At the DFT-r2SCAN level, the (110) surface plane of ordered CsGaBr₁.₅Cl₁.₅ (Fmm2, no. 42) (11.3 Å film) shows an electron affinity (EA) of 4.62 eV.

At the DFT-PBE level, tetragonal CsO2 (I4/mmm) shows a lattice parameter a of 4.463 Å, a unit cell dimension c of 7.348 Å, a crystal density of 3.741 g/cm^3, an average nearest-neighbour interatomic distance of 1.895 Å and a minimum atomic pair distance r_min of 1.341 Å. Experiment gives it a = 4.477, c = 7.35 Å (293 K, diffraction) and a density of 3.77 g/cm³ (292 K, pycnometry in toluene).

At the r2SCAN+D3(BJ) level, indium(II) telluride (InTe) (P6₃/mmc, no. 194) shows a lattice parameter a of 4.314 Å, a unit cell dimension c of 17.93 Å, a crystal density of 5.573 g/cm^3, an average nearest-neighbour interatomic distance of 2.814 Å and an average interlayer distance d of 8.964 Å. Experiment gives InTe (I4/mcm) a density of 6.29 g/cm³ (298 K).

According to PET-OMAD-S+D3(BJ) (machine-learned potential), ordered In₀.₅Ga₀.₂₅Al₀.₂₅Sb (Cm, no. 8) has a bulk modulus K of 50 GPa.

At the DFT-PBE level, a sheet of 3R-tantalum carbosulfide (2 layers) shows an E_vac − EF of 5.47 eV.

According to DFT-PBEsol, the (010) surface of TaNbO5 (P21/m) (9.6 Å film) has an ionization energy of 6.19 eV.

According to optB88-vdW, a sheet of 3R-molybdenum(IV) selenide (R3m, no. 160) (2 layers) has an electron band mass of 0.56 mₑ.

According to DFT-r2SCAN, the (010) surface plane of La₂GaAl₂As (Imm2, no. 44) (6.5 Å film) has an E_vac − EF of 3.21 eV.

At the DFT-PBE level, the V_Te (q = 0) defect in cubic stannous telluride (32-atom cell, Te-rich) (remark: doubtful: it includes the strain energy of another functional's geometry) shows a formation energy E_f of 1.50 eV.

According to MACE-MPA-0 (machine-learned potential), the V_Ru (q = 0) defect (site 8 of 8) in Ru₁₁Rh (Amm2, no. 38) (36-atom cell, Ru-rich) has a formation energy E_f of 2.88 eV.

At the DFT-PBEsol level, ordered K₀.₅Na₀.₅SbO₃ (R3, no. 146) shows a transverse wave speed cT in a polycrystalline solid of 2.655 km/s and a Debye temperature (elastic) of 360.1 K.

At the DFT-r2SCAN level, the N_O defect in t-lanthanum orthovanadate (12.5% N) (remark: doubtful) shows a maximum local spin moment of 0.567 μB.